{"formula": "Nb2PtS6", "sg": "C2/m", "case": "1.5 GPa", "xc": "GFN1-xTB (tight binding)", "remark": "doubtful: it relaxed to a cell whose proportions differ from the given one's by over 8%", "calculated bandgap [eV]": 0.0}
{"formula": "ordered Mg0.25Cd0.75Te", "sg": "P-4m2", "xc": "DFT-HSE06", "calculated bandgap [eV]": 1.9}
{"formula": "InCd3", "sg": "Pm-3m", "xc": "DFT-HSE06", "calculated bandgap [eV]": 0.0}
{"formula": "PtNiLi4Se4", "sg": "Cm", "xc": "DFT-HSE06", "calculated bandgap [eV]": 1.2}
{"formula": "La2MnPt3As4", "sg": "P-4m2", "case": "spins alternating (001) planes", "xc": "DFT-HSE06", "calculated bandgap [eV]": 0.0}
{"formula": "FrCsAu6Se4", "sg": "C2/m", "case": "+2.4% biaxial strain in the (010) plane, other dimensions held", "xc": "DFT-HSE06", "calculated bandgap [eV]": 3.1}
{"formula": "Pr3Sn", "sg": "Pm-3m", "xc": "DFT-HSE06", "calculated bandgap [eV]": 0.0}
{"formula": "C6H6IN", "sg": "P21/m", "xc": "r²SCANh", "calculated bandgap [eV]": 4.4}
{"formula": "Pb2CaSe3", "sg": "I4/mmm", "case": "fixed CaPb2S3 cell", "xc": "DFT-HSE06", "calculated bandgap [eV]": 1.1}
{"formula": "cesium lead triiodide", "sg": "Cmcm", "case": "under biaxial strain of -0.8% in the (001) plane", "xc": "B3LYP", "calculated bandgap [eV]": 3.5}
{"formula": "beta-GaCo", "case": "5 GPa", "xc": "DFT-HSE06", "calculated bandgap [eV]": 0.0}
{"formula": "Al2CuS3I", "sg": "Cm", "case": "uniaxially strained by +1.5% along [100]", "xc": "HSE03", "calculated bandgap [eV]": 2.6}
{"formula": "Ru2FeAl", "sg": "Fm-3m", "case": "+1.6% biaxial strain in the (110) plane", "xc": "DFT-r2SCAN", "remark": "not the ground state", "calculated bandgap [eV]": 0.0}
{"formula": "CF3I", "sg": "Cmce", "case": "0.5 GPa", "xc": "DFT (LDA)", "calculated bandgap [eV]": 3.3}
{"formula": "gallium(II) sulfide", "sg": "R-3m", "xc": "r²SCANh", "calculated bandgap [eV]": 2.6, "measured": "GaS (3-layer polytype, R-3m): band gap = 2.55 eV (film, room-temperature photoluminescence)"}
{"formula": "MoIrRh3Ni3", "sg": "P-4m2", "xc": "v2-sregTM", "calculated bandgap [eV]": 0.0}
{"formula": "In3NAs2", "sg": "P3m1", "xc": "DFT-r2SCAN", "calculated bandgap [eV]": 0.0}
{"formula": "Zn7SnS7Se", "sg": "P3m1", "xc": "DFT-HSE06", "calculated bandgap [eV]": 0.9}
{"formula": "silver aluminium selenide", "sg": "Pna21", "case": "fixed AgAlS2 cell", "xc": "DFT-r2SCAN", "remark": "doubtful: a control may not isolate what it is meant to, or may not be quite as described", "calculated bandgap [eV]": 2.5, "measured": "unstrained AgAlSe2 (I-42d): band gap = 2.5 eV"}
{"formula": "Ta4TiHf3Si4", "sg": "Amm2", "case": "uniaxially strained by -3% along [010]", "xc": "DFT-HSE06", "calculated bandgap [eV]": 0.0}
{"formula": "Cs3SbO4", "sg": "Imm2", "xc": "DFT-HSE06", "calculated bandgap [eV]": 4.4}
{"formula": "AsNS2F6", "sg": "C2/m", "case": "8 GPa", "xc": "N12-SX", "calculated bandgap [eV]": 2.7}
{"formula": "Ba3La6CoCu2", "sg": "P-31m", "xc": "DFT-HSE06", "calculated bandgap [eV]": 0.0}
{"formula": "PbSiAs2", "sg": "I-42d", "xc": "MS1", "calculated bandgap [eV]": 0.0}